Calculated properties

Within r2SCAN, a cadmium dopant on an indium site (CdIn) (site 1 of 2) in GaIn3Te4 (P-1) (1 in 12) is found to have a lattice parameter a of 4.355 angstrom, a b-axis lattice constant of 7.487 angstrom, a c-axis length of 7.520 angstrom, a ⟨dNN⟩ (dopant site, 6-fold coordination) of 3.055 angstrom and a relative variation of the volume per atom of -0.528 %.
Within PBE+D3(BJ), a two-dimensional (2D) nanosheet of 1T-platinum diselenide (P-3m1) (2 layers) is found to have a calculated Eg (direct) of 0.784 eV.
Neutral antisite titanium on the silicon sublattice (TiSi) in TiSiGe (P2/c) (24-atom cell, from the pure elements) was studied in r2SCAN (remark: doubtful: it includes the strain energy of another functional's geometry), where its defect formation enthalpy ΔHf equals 0.60 eV.
Within PBE, Ga2In2AsP3 (Pm) is found to have a density of 4.599 g/cm3, an average nearest-neighbor distance ⟨dNN⟩ of 2.447 angstrom, a lattice parameter a of 6.707 angstrom, a b-axis lattice constant of 4.080 angstrom, a c-axis length of 7.086 angstrom and a ∠(a, c) of the conventional cell of 90.09 deg.
A neutral yttrium vacancy (VY) in M'-type yttrium tantalate (24-atom cell) was studied in HSE06@PBE, where its calculated maximum gap around the Fermi energy equals 3.387 eV, its calculated energy gap between occupied and unoccupied states equals 0.954 eV and its maximum site-projected spin moment equals 0.311 μB. Measurements on YTaO4 (P2/c) find an optical gap of 5.1 eV (at an unstated temperature, from absorption and luminescence, on a powder).
Cd2BeSSe2 (Imm2) was studied in PBE, where its lattice parameter a equals 3.966 angstrom, its b-axis lattice constant equals 12.25 angstrom, its c-axis length equals 5.835 angstrom, its density equals 4.965 g/cm3, its average nearest-neighbor distance ⟨dNN⟩ equals 2.349 angstrom and its closest atom–atom distance equals 2.240 angstrom.
The (100) surface plane of rutile chromium dioxide (P42/mnm) (11.0 Å film) was studied in PBE (remark: doubtful: it includes the strain energy of another functional's geometry), where its surface energy γ equals 1.03 J m⁻².
A bismuth dopant on a tin site (BiSn) (site 4 of 5) in SiSn (R3m) (20% Bi) was studied in PBE+D3(BJ) (remark: doubtful), where its DOS near EF (about ±0.4 eV) equals 0.325 states/eV per atom.
The (100) surface plane of Pd2YSb2 (P4/nmm) (4.5 Å film) was studied in PBEsol, where its work function φ equals 4.03 eV.
A sheet of WMo2S6 (Cm) (1 layer) was studied in HSE06, where its calculated bandgap equals 2.20 eV.
Within PBEsol, zinc-blende SiGe is found to have a maximum zone-centre vibrational frequency of the computational cell of 406.0 1/cm.
Within PBE0, zinc-blende AlAs (F-43m) is found to have a calculated maximum gap around the Fermi energy of 2.789 eV and a calculated energy gap between occupied and unoccupied states of 2.789 eV. When it is measured, the band gap is 2.15 eV (zincblende, 298 K).
The (11-20) surface plane of WTiN (P3m1) (7.5 Å film) was studied in LDA, where its calculated bandgap equals 0.00 eV.
W2Nb (P-3m1) was studied in SCAN, where its DOS near EF (about ±0.4 eV) equals 0.464 states/eV per atom.
Within RPBE, the (110) surface of PbSnTe2 (P4/mmm) (16.2 Å film) is found to have an IP of 4.06 eV.
In substituting for Mg in MgZnSi2O6 (R3) (1 in 4) was studied in PBEsol, where its lattice parameter a equals 4.786 angstrom, its c-axis length equals 14.07 angstrom, its ⟨dNN⟩ (dopant site, 6-fold coordination) equals 2.246 angstrom and its relative variation of the volume per atom equals 4.131 %.